Simulation summary

Task: estimate the HSE06 result for Se_{Hg}[0] in monoclinic Zn2HgSeTe2 (space group Cm, no. 8) (under +4.5% of biaxial strain in the (10-10) plane (on the ordered crystal's own axes), 24-atom cell).
Answer: calculated widest band gap in the vicinity of the Fermi level 1.058 eV and calculated E_LUMO − E_HOMO 1.058 eV

Task: estimate the LDA result for Ga_{Sn} in cubic SnSi3C4 (space group P-43m, no. 215) (1 in 8).
Answer: calculated widest band gap in the vicinity of the Fermi level 1.728 eV and calculated E_LUMO − E_HOMO 0.000 eV

Task: estimate the optB86b-vdW result for a two-dimensional (2D) nanosheet of boron nitride.
Answer: calculated widest band gap in the vicinity of the Fermi level 4.182 eV and calculated E_LUMO − E_HOMO 4.182 eV

Q: What does PBE+D3 give for zinc-blende ZnS?
A: The calculated widest band gap in the vicinity of the Fermi level is 2.002 eV and the calculated E_LUMO − E_HOMO is 2.002 eV.
When it is measured, the band gap is 3.6 eV (β, 0 K).

Task: estimate the HSE06@PBE result for LiNbO2 (space group P63/mmc).
Answer: calculated widest band gap in the vicinity of the Fermi level 2.403 eV and calculated E_LUMO − E_HOMO 2.403 eV

Q: What does r2SCAN give for As substituting for Te in NaAlSTe (space group Pmm2) (1 in 8)?
A: The calculated widest band gap in the vicinity of the Fermi level is 0.286 eV and the calculated E_LUMO − E_HOMO is 0.286 eV.

Q: What does HSE06 give for hexagonal Ga3InN4 (space group P63mc, no. 186)?
A: The calculated widest band gap in the vicinity of the Fermi level is 2.334 eV and the calculated E_LUMO − E_HOMO is 2.334 eV.
As measured, Ga3InN4 (alloy, P63mc) has a band gap of 2.55 eV (film, 105 nm, 295 K, optical transmission).

Q: What does HSE06 give for tetragonal Pb2CsBr5?
A: The calculated widest band gap in the vicinity of the Fermi level is 4.045 eV and the calculated E_LUMO − E_HOMO is 4.045 eV.
In experiments on it, the optical gap is 3.54 eV (tetragonal layered, powder, solid-state electronic absorption).

Task: estimate the PBEsol result for Li substituting for Mg (site 2 of 2) in Mg4ZnO5 (space group C2/m) (8.33% Li) (remark: doubtful: the moment doesn't fit the electron count, so bands are partly filled on this k-mesh).
Answer: calculated widest band gap in the vicinity of the Fermi level 3.615 eV and calculated E_LUMO − E_HOMO 0.000 eV

Task: estimate the HSE06 result for Mo_{Sb} in rhombohedral Na3SbSeS3 (space group R3m, no. 160) (1 in 4).
Answer: calculated widest band gap in the vicinity of the Fermi level 1.592 eV, calculated E_LUMO − E_HOMO 0.000 eV, total magnetic moment per cell 1 Bohr magnetons and max. atomic spin moment m_s 0.634 Bohr magnetons

Task: estimate the PBEsol+D3 result for SrGa2Se4 (space group Cccm).
Answer: calculated widest band gap in the vicinity of the Fermi level 1.836 eV and calculated E_LUMO − E_HOMO 1.836 eV

Task: estimate the HSE06 result for As_{Si} (next to 4 Si) in tetragonal Si3Sn (space group P-4m2, no. 115) (under +1.6% of biaxial strain in the (001) plane, 1 in 24).
Answer: calculated widest band gap in the vicinity of the Fermi level 0.543 eV and calculated E_LUMO − E_HOMO 0.000 eV

Q: What does PBE give for Cd_{Al} in trigonal AlGaInN3 (space group P3m1, no. 156) (1 in 4) (remark: doubtful: the moment doesn't fit the electron count, so bands are partly filled on this k-mesh)?
A: The calculated widest band gap in the vicinity of the Fermi level is 0.650 eV and the calculated E_LUMO − E_HOMO is 0.000 eV.

Task: estimate the HSE06@PBE result for monoclinic Si2CO6 (space group C2, no. 5).
Answer: calculated widest band gap in the vicinity of the Fermi level 8.273 eV and calculated E_LUMO − E_HOMO 8.273 eV

Task: estimate the HSEsol result for a two-dimensional (2D) nanosheet of BiSbSe3.
Answer: calculated widest band gap in the vicinity of the Fermi level 1.153 eV and calculated E_LUMO − E_HOMO 1.153 eV

Q: What does PBEsol give for Ge (space group P43212)?
A: The calculated widest band gap in the vicinity of the Fermi level is 0.411 eV and the calculated E_LUMO − E_HOMO is 0.411 eV.